1T-HfSe$_2$ (space group P$\bar{3}$m1), bismuth substituting for hafnium (Bi$_{\mathrm{Hf}}$), 1 of 9 replaced | PBE+D3(BJ) | unit cell dimension a 3.766 angstrom | length of lattice vector c 6.002 angstrom | mean distance between the dopant and its 6 nearest neighbours 2.863 angstrom | volume change per atom 1.502 %
Ga (space group R-3m), (0001) surface, 12.3 Å film | DFT-PBEsol | work function 4.49 eV; vs lab value: Ga (Cmce): work function = 4.32 eV (polycrystal, photoelectric effect)
GaAl4PAs4 (space group R3m), neutral As vacancy (site 3 of 4), 40-atom cell | DFT-PBE | average outward displacement of the defect's nearest neighbors -0.220 angstrom | maximum change in position of a host atom 0.455 angstrom
Pd$_2$Pt$_2$SiGe$_3$ (space group Pm) | DFT-PBEsol | volume per atom 15.7 Å³ per atom
SiC (space group Cm), (010) surface, 4.2 Å film | DFT-PBE | computed band gap E$_g$ 0.00 eV; vs lab value: bulk SiC (4H, P63mc): band gap = 3.28 eV
MnFe$_6$ (space group C2/m) | PET-OMat-S (machine-learned potential) | bulk elastic modulus 151 GPa
PbSi$_4$C$_4$Sn (space group R3m) | rev-vdW-DF2 (remark: doubtful) | electronic DOS in a window of about ±0.2 eV centered on the Fermi energy 0.140 states/eV per atom
InGaZnO$_4$ (space group R3m), neutral missing zinc atom (v$_{\mathrm{Zn}}$), periodic cell with 28 atoms | PBE+D3 | net spin magnetization integrated over the cell 2 μ_B | highest spin magnetic moment among all atomic sites 0.480 μ_B
TiO$_2$(B) (space group C2/m), (110) slab, 10.7 Å thick layer | DFT-PBEsol | E$_{vac}$ − E$_{VBM}$ 7.34 eV; vs lab value: TiO2 (P42/mnm): ionisation energy = 8.2 eV ((110) face)
(100)-oriented beta-NaFeO2-type LiGaS$_2$ surface, 6.5 Å thick layer | PBE0@PBE | computed direct band gap 4.335 eV; vs lab value: bulk LiGaS2 (Pna21): band gap = 4.15 eV
TaSiC$_2$ (space group P6$_3$mc), aluminum substituting for silicon (Al$_{\mathrm{Si}}$), 1 of 8 replaced | DFT-PBE | electronic DOS in a window of about ±0.4 eV centered on the Fermi energy 0.317 states/eV per atom
O$_3$I (space group P$\bar{1}$), 2D slab, 2-layer slab | PBE0@PBE | E$_{vac}$ − E$_{VBM}$ 9.60 eV